Calculated properties

beta-InSe (space group P63/mmc) | revPBE+D3(BJ) (remark: without LO-TO splitting) | ω$_{max}$(Γ): 231 cm-1; vs lab value: highest zone-centre phonon = 227 cm⁻¹ (micro-Raman at room temperature)
B$_2$AsSb (space group #115), (001) biaxial strain, ε = +2% | MACE-MPA-0+D3(BJ) (machine-learned potential) (remark: without LO-TO splitting) | ω$_{max}$(Γ): 495 cm-1
R8 elemental silicon, (0001) biaxial strain, ε = +2% | spline MEAM (force field) (remark: doubtful: this method may have relaxed the cell to another structure than the given one; without LO-TO splitting) | ω$_{max}$(Γ): 534 cm-1; vs lab value: unstrained Si (diamond cubic, Fd-3m): highest zone-centre phonon = 520 cm⁻¹ (single crystal, micro-Raman)
vanadium(IV) sulfide, 2D sheet | DFT (PBEsol) (remark: without LO-TO splitting) | ω$_{max}$(Γ): 427 cm-1
AuAgSn2 (space group P-3m1) | PET-MAD-S 1.6 (machine-learned potential) (remark: without LO-TO splitting) | ω$_{max}$(Γ): 170 cm-1
TlGaAl$_2$Sb$_4$ (space group #115) | PET-OMat-S (machine-learned potential) (remark: without LO-TO splitting) | ω$_{max}$(Γ): 309 cm-1
Pb6CdZnSe8 (space group P2/m) | GFN1-xTB (tight binding) (remark: without LO-TO splitting) | ω$_{max}$(Γ): 190 cm-1
CdZnSeTe (space group #156), +1.6% uniaxial strain parallel to [11$\bar{2}$0] | PET-OMAD-S (machine-learned potential) (remark: without LO-TO splitting) | ω$_{max}$(Γ): 183 cm-1
Hg3Zn5S8 (space group Pm) | PET-OMAD-S (machine-learned potential) (remark: without LO-TO splitting) | ω$_{max}$(Γ): 330 cm-1
zinc-blende AlAs (space group F-43m), -0.75% uniaxial strain along [111] | DFT (PBEsol) (remark: without LO-TO splitting) | ω$_{max}$(Γ): 356 cm-1; vs lab value: unstrained AlAs (zinc blende, F-43m): highest zone-centre phonon = 363 cm⁻¹ (Raman)
AlRhCo$_2$ (space group #166) | MACE-MPA-0 (machine-learned potential) (remark: without LO-TO splitting) | ω$_{max}$(Γ): 305 cm-1
YSeH (space group #187), -2.4% uniaxial strain parallel to [11$\bar{2}$0] | DFT-LDA (remark: without LO-TO splitting) | ω$_{max}$(Γ): 1212 cm-1
MgZnO$_2$ (space group #156), (0001) biaxial strain, ε = +1% | optB88-vdW (remark: without LO-TO splitting) | ω$_{max}$(Γ): 526 cm-1
Cd$_4$MgSe$_5$ (space group #119) | PET-MAD-S 1.6 (machine-learned potential) (remark: without LO-TO splitting) | ω$_{max}$(Γ): 300 cm-1
LaSO (space group Cmce), -1.5% uniaxial strain along [100] | DFT (PBEsol) (remark: without LO-TO splitting) | ω$_{max}$(Γ): 501 cm-1; vs lab value: unstrained LaSO (Cmce): highest zone-centre phonon = 498 cm⁻¹ (powder, Raman)
PbSi$_5$Ge$_6$ (space group #5) | DFT (PBEsol) (remark: without LO-TO splitting) | ω$_{max}$(Γ): 400 cm-1
LiTlSnAs2 (space group P-4m2) | MACE-MPA-0 (machine-learned potential) (remark: without LO-TO splitting) | ω$_{max}$(Γ): 267 cm-1
Sr3HfTi2O9 (space group P4/mmm) | DFT (PBEsol) (remark: without LO-TO splitting) | ω$_{max}$(Γ): 793 cm-1
Ge$_9$Sn (space group #160) | DFT (PBE) (remark: without LO-TO splitting) | ω$_{max}$(Γ): 267 cm-1
Sr$_2$BiTaO$_6$ (space group #87) | MACE-MPA-0+D3(BJ) (machine-learned potential) (remark: without LO-TO splitting) | ω$_{max}$(Γ): 747 cm-1
HfO2 (space group P42/nmc), at 6 GPa | DFT-LDA (remark: without LO-TO splitting) | ω$_{max}$(Γ): 709 cm-1; vs lab value: HfO2 (monoclinic, P21/c) at ambient pressure: highest zone-centre phonon = 774 cm⁻¹ (highest Raman-active mode, Raman spectroscopy)
AgBiAsI (space group #160), constrained to the AgBiPI lattice | DFT-LDA (remark: without LO-TO splitting) | ω$_{max}$(Γ): 189 cm-1
LiH2N (space group Fddd) | PBE+D3(BJ) (remark: without LO-TO splitting) | ω$_{max}$(Γ): 3418 cm-1; vs lab value: LiH2N (tetragonal lithium amide, I-4): highest zone-centre phonon = 3324 cm⁻¹ (powder, Raman microscopy)
tungsten disulphide (space group #194) | optB86b-vdW (remark: without LO-TO splitting) | ω$_{max}$(Γ): 433 cm-1; vs lab value: highest zone-centre phonon = 438.3 cm⁻¹ (powder, 300 K, infrared reflectance)
GaY$_2$N$_3$ (space group #156) | MACE-MPA-0 (machine-learned potential) (remark: without LO-TO splitting) | ω$_{max}$(Γ): 547 cm-1
TaMoCo$_2$ (space group #65) | PET-OMat-S (machine-learned potential) (remark: without LO-TO splitting) | ω$_{max}$(Γ): 242 cm-1
zirconium oxide (space group #137), uniaxial strain ∥ [110]: +1%, transverse dimensions constant | rigid-ion Morse (force field) (remark: doubtful: the result may have an error that comes from the set-up or the analysis; without LO-TO splitting) | ω$_{max}$(Γ): 712 cm-1; vs lab value: unstrained ZrO2 (tetragonal, P42/nmc): highest zone-centre phonon = 648 cm⁻¹ (powder, Raman spectroscopy)
CaCdO$_2$ (space group #123), (001) biaxial strain, ε = +2.4% | PET-OMAD-S (machine-learned potential) (remark: without LO-TO splitting) | ω$_{max}$(Γ): 416 cm-1
NaAlSi (space group P4/nmm), +0.75% biaxial strain in the (001) plane | DFT (PBEsol) (remark: without LO-TO splitting) | ω$_{max}$(Γ): 393 cm-1
nickel disilicide (space group #225) | DFT (PBE) (remark: without LO-TO splitting) | ω$_{max}$(Γ): 313 cm-1
AlB2-type hafnium diboride, +1.6% uniaxial strain parallel to [0001] | MACE-MPA-0 (machine-learned potential) (remark: without LO-TO splitting) | ω$_{max}$(Γ): 730 cm-1
BiGa$_2$AlN$_4$ (space group #6) | DFT (PBE) (remark: without LO-TO splitting) | ω$_{max}$(Γ): 665 cm-1